Simulation summary

* C26H12F2N2O4 (P2_1/c), pressurized to 1 GPa: HSE06+D3 a 15.40 Å, b-axis length 8.526 Å, lattice parameter c 6.782 Å, mass density 1.707 g/cm^3, mean NN distance 1.194 Å, d_min(H–first shell) 1.080 Å [experiment: C26H12F2N2O4 (P21/c): a = 16.538, b = 8.393, c = 7.205 Å (single crystal, 295 K, single-crystal X-ray diffraction, on the paper's own axes)]
* PdSiTe (Pca21): r2SCAN mass density 7.173 g/cm^3, mean NN distance 2.493 Å, a 6.207 Å, b-axis length 6.322 Å, lattice parameter c 6.185 Å, mean bond length between the Te site and its 4 nearest neighbours 2.716 Å
* Ti2MoTe6 (P-6m2): PET-OMat-S (machine-learned potential) (remark: doubtful: it includes the strain energy of another functional's geometry) E_f -0.48 eV atom⁻¹
* Cr3FeS4 (I-42m), at the lattice parameters of Cu3FeS4: BLYP (remark: doubtful) net magnetic moment μ 0.86 Bohr magnetons per atom
* Zr3ReAl3Si2 (P-62m): rMS-RPBEl volume 17.4 Å³/atom
* SnHg2Mg3Se6 (C2): PBEsol volume 22.3 Å³/atom
* CaSc2Te4 (I422): PBEsol theoretical min. direct gap 0.584 eV
* ZnPbTe2 (P4/mmm): optB88-vdW volume 30.3 Å³/atom
* lithium orthovanadate (I-43m): evGW0@r2SCAN theoretical band gap 5.28 eV [experiment: Li3VO4 (Pmn21): optical gap = 3.87 eV (single crystal, UV-visible transmission edge)]
* PdN2F14 (I4/m), +4.5% biaxial strain in the (001) plane, other dimensions held: PET-OMAD-S+D3(BJ) (machine-learned potential) ΔE vs. the undeformed cell 4.321 meV/atom, average in-plane normal stress (+ tensile, − compressive) 0.982 GPa
* La2NP (P4/nmm): rSCAN (remark: doubtful: it includes the strain energy of another functional's geometry) E_f -1.56 eV atom⁻¹
* LaNa2BiS4 (P-1), uniaxially strained by -2% along [001]: r2SCAN first-shell Na bond distance (max.) 3.036 Å, average strain perpendicular to the loading direction 0.457 %